Simulation summary

Compound	Symmetry	System	Theory	Result	measured
(100) tetragonal TiAgAl2 surface	I-4m2, tetragonal	7.8 Å thick layer	WC	N(E) within ~0.2 eV of EF 1.013 states/eV per atom	-
hexagonal BN	P-6m2, hexagonal	-	HSE	computed widest band gap in the vicinity of the Fermi level 5.681 eV; computed E_LUMO − E_HOMO 5.681 eV	optical gap = 6.04 eV (deep-UV cryogenic micro-photoluminescence of the exciton)